Simulation summary

Rb2K2CdBi2 (#166)
functional: PBEsol
V/N: 47.8 Å^3/atom

Mn4PtPdNi2 (Cmmm), at 10 GPa
functional: PBEsol
K_0: 264 GPa

ordered Cs0.5Na0.5Te0.5Se0.5 (#156)
functional: HSE06
heat of formation: -0.91 eV per atom

bismuth telluride (#164), ε_biax = +1% in the (0001) plane
functional: r²SCAN+D3(BJ)
calculated band-gap energy: 0.81 eV
expt.: unstrained Bi2Te3 (R-3m): band gap 0.15 eV (300 K)

CsCl-type calcium oxide
functional: rSCAN
calculated minimum direct band gap: 3.658 eV
expt.: CaO (phase not stated): smallest direct gap 6.93 eV (85 K, from exciton states)

nitrogen (#194)
functional: HSE06+D3
remark: doubtful: two programs disagree under rev-vdW-DF2
V/N: 21.6 Å^3/atom

Br3F (#36), pressure: 4 GPa
functional: optPBE-vdW
harmonic mean of the directional hole effective masses: 1.537 m_0

Lu3O4I (#123)
functional: r2SCAN
heat of formation: -3.40 eV per atom

TaNbN (#129)
functional: BEEF-vdW
near-Fermi-level density of states (DOS, window half-width ≈ 0.2 eV): 0.591 states/eV per atom
modulus of rigidity (Hill average): 108.0 GPa
E_VRH: 283.4 GPa
C11: 421.6 GPa
C12: 166.2 GPa
C13: 181.9 GPa

V5W3Pd4 (#107), I4mm-type order, 33% pairs of dissimilar atoms
functional: PBEsol
V/N: 14.3 Å^3/atom

chalcopyrite copper indium telluride, uniaxial strain ε = -0.75% along [001]
functional: r²SCAN0
calculated minimum direct band gap: 1.863 eV
expt.: unstrained CuInTe2 (I-42d): band gap 1.06 eV

hexagonal FeGe (P6/mmm), +2.4% uniaxial strain along [11-20]
functional: PBEsol+SOC
net magnetic moment μ: 0.63 μ_B/atom
expt.: unstrained FeGe (B20, P213): saturation moment per atom 0.5 μB (bulk, field-saturated helimagnet)

La2MnRu3As4 (P-4m2), on the lattice of La2MnCo3As4
functional: r2SCAN
average nearest-neighbor distance ⟨d_NN⟩: 2.585 angstrom
avg. 1NN shell distance (Ru site): 2.439 angstrom

In2Al3N3P2 (R3m)
functional: HSE06
near-Fermi-level density of states (DOS, window half-width ≈ 0.2 eV): 0.054 states/eV per atom

MgVPO6 (#8)
functional: PET-OMat-S (machine-learned potential)
lowest optical-branch frequency at the BZ center (negative for an imaginary mode): -317.6 1/cm

PdHgCu3 (#15)
functional: r2SCAN
near-Fermi-level density of states (DOS, window half-width ≈ 0.2 eV): 0.286 states/eV per atom

TiMn2Te6 (#12), under +4.5% shear between [010] and [001]
functional: HSE06
net magnetic moment μ: 0.67 μ_B/atom

CoAu3Ta4 (P-3m1)
functional: HSE12s+SOC
V/N: 18.8 Å^3/atom

layered perovskite Sr2MoO4 (I4/mmm)
functional: PBEsol+DMFT
calculated band-gap energy: 0.00 eV
expt.: band gap 0 eV (a metal, no gap)

Mg3Si2GeP6 (#5)
functional: SevenNet-l3i5 (machine-learned potential)
K_0: 67 GPa

Pb5MgSe6 (C2/m)
functional: GFN1-xTB (tight binding)
V/N: 25.0 Å^3/atom

ordered KInI0.5Br2.5 (#1)
functional: MN15-L
calculated minimum direct band gap: 1.665 eV

Cu12Si5 (#155)
functional: LAK
remark: doubtful: it includes the strain energy of another functional's geometry
heat of formation: 0.07 eV per atom

Ba3SiS4O (#160), pressure: 2 GPa
functional: HSE06
calculated minimum direct band gap: 3.857 eV

Ti2IrCo (R-3m)
functional: BLYP
near-Fermi-level density of states (DOS, window half-width ≈ 0.4 eV): 0.906 states/eV per atom
maximum atom-resolved spin moment: 1.107 μ_B

Cd2Zn2SeTe3 (P-4m2)
functional: TASK
calculated minimum direct band gap: 2.006 eV

Cs2BaF4 (#139)
functional: PBEsol
calculated minimum direct band gap: 5.165 eV

hexagonal potassium bismuthide (#194), pressure: 2 GPa
functional: PET-OMAD-S+D3(BJ) (machine-learned potential)
lowest optical-branch frequency at the BZ center (negative for an imaginary mode): 30.52 1/cm

Hf2B3 (#63)
functional: r2SCAN
near-Fermi-level density of states (DOS, window half-width ≈ 0.2 eV): 0.263 states/eV per atom

vacancy-ordered double perovskite rubidium hexabromotellurate (#225)
functional: r²SCAN0
calculated band-gap energy: 3.45 eV
expt.: optical gap 2.07 eV (powder, UV-visible absorption edge)

Ta2Nb3Pd (#65)
functional: HSE06
K_0: 194 GPa

Sc6Zn5Si (#65)
functional: LDA
heat of formation: -0.49 eV per atom